Calculated properties

Q: What does r2SCAN give for monoclinic Ag3Cd2PO6 (C2/m)?
A: The Debye temperature from elastic constants is 305.4 K.

Q: What does PBEsol give for trigonal NaLiZnSe2 (P3m1)?
A: The Debye temperature from elastic constants is 270.7 K.

Q: What does PET-OMat-S (machine-learned potential) give for tetragonal PtTeO (P4/mmm)?
A: The Debye temperature from elastic constants is 242.7 K.

Q: What does MACE-MPA-0 (machine-learned potential) give for SnGe2Si3N8 (Pm)?
A: The Debye temperature from elastic constants is 569.0 K.

Q: What does r2SCAN give for SrAgAs (I41md)?
A: The Debye temperature from elastic constants is 235.5 K.
Experiment gives SrAgAs (P63/mmc) a Debye temperature of 220 K (single crystal, calorimetric, low-temperature Cp/T fit with T^3 and T^5 terms).

Q: What does r2SCAN give for triclinic Y3CuSe6 (P-1)?
A: The Debye temperature from elastic constants is 234.2 K.

Task: estimate the PBEsol result for cubic TiO2 (Fd-3m).
Answer: Debye temperature from elastic constants 357.5 K
Experimentally, TiO2 (rutile, P42/mnm) has a Debye temperature of 758 K (single crystal, calorimetric, low-temperature limit, helium range).

Q: What does HSE06 give for tetragonal InAlB2N4 (I-42m)?
A: The Debye temperature from elastic constants is 869.8 K.

Task: estimate the PET-OMat-S (machine-learned potential) result for orthorhombic Ga4In4P5As3 (Pmm2).
Answer: Debye temperature from elastic constants 305.0 K

Q: What does PBEsol give for trigonal SrCa2N2 (P-3m1)?
A: The Debye temperature from elastic constants is 369.7 K.

Q: What does PBEsol give for orthorhombic Au9Li2Cu (Cmmm)?
A: The Debye temperature from elastic constants is 183.0 K.

Task: estimate the PBEsol result for orthorhombic CaNi2Pd2Pb6 (Amm2).
Answer: Debye temperature from elastic constants 148.3 K

Task: estimate the HISS result for tetragonal Cs2Rb2Mg4Sb3As (I4mm).
Answer: Debye temperature from elastic constants 187.6 K

Task: estimate the PBEsol result for rhombohedral InAl3N4 (R3m).
Answer: Debye temperature from elastic constants 662.4 K

Q: What does r2SCAN give for monoclinic MoIrAu (P21/m)?
A: The Debye temperature from elastic constants is 295.0 K.

Task: estimate the PBEsol result for orthorhombic NbRuMo4 (Cmmm).
Answer: Debye temperature from elastic constants 429.7 K

Q: What does N12 give for rhombohedral CdBe3S3Te (R3m)?
A: The Debye temperature from elastic constants is 392.0 K.

Task: estimate the SevenNet-0 (machine-learned potential) result for monoclinic GaAlBP3 (Cm).
Answer: Debye temperature from elastic constants 439.7 K

Task: estimate the PET-OMat-S (machine-learned potential) result for hexagonal AuNiS2 (P63/mmc).
Answer: Debye temperature from elastic constants 242.3 K

Q: What does PET-OMat-S (machine-learned potential) give for rhombohedral V2AlC (R3m)?
A: The Debye temperature from elastic constants is 725.1 K.
Experimentally, V2AlC (211 MAX phase, P63/mmc) has a Debye temperature of 696 K (from elastic constants).

Task: estimate the PBEsol result for monoclinic Sr2RuCuZn6 (C2/m).
Answer: Debye temperature from elastic constants 242.7 K

Task: estimate the PBEsol result for trigonal BaRhO6Br (P312).
Answer: Debye temperature from elastic constants 382.2 K

Task: estimate the PBEsol result for NaBeAs (P4/nmm).
Answer: Debye temperature from elastic constants 390.3 K

Task: estimate the PBEsol result for tetragonal Al7AsSb6 (I-4m2).
Answer: Debye temperature from elastic constants 291.7 K

Task: estimate the PBEsol result for CdSnTe2 (P4/mmm) (on the lattice of PbSnTe2).
Answer: Debye temperature from elastic constants 177.0 K

Q: What does PBEsol give for orthorhombic V5W3Pd4 (Imm2)?
A: The Debye temperature from elastic constants is 334.5 K.

Q: What does PBEsol give for BaCa3Se4 (Cmmm) (on the lattice of BaCa3S4)?
A: The Debye temperature from elastic constants is 315.5 K.

Q: What does r2SCAN give for orthorhombic Ca2Pt2In (Immm)?
A: The Debye temperature from elastic constants is 235.3 K.

Q: What does r2SCAN give for monoclinic Na2LuScTe4 (P2/m)?
A: The Debye temperature from elastic constants is 216.5 K and the hole eff. mass (directional harmonic avg.) is 0.316 m₀.

Task: estimate the PBEsol result for orthorhombic RuPd4CoSi3 (Amm2).
Answer: Debye temperature from elastic constants 299.6 K

Q: What does r2SCAN give for orthorhombic Bi3Sb2Se (Immm)?
A: The Debye temperature from elastic constants is 142.7 K.

Q: What does r2SCAN give for monoclinic Cu2PbSeS2 (Cc)?
A: The Debye temperature from elastic constants is 212.3 K.